Calculated properties

## B2GaN4Sc (P3m1)
rev-vdW-DF2 results
formation energy: -0.3 eV per atom

## layered hexagonal scandium(III) nitride, [0001] axis strained uniaxially by -2%
GGA-PBEsol results
remark: doubtful
static dielectric constant: 24
experiment: ScN (Fm-3m): static permittivity 29.5 (film, spectroscopic ellipsometry)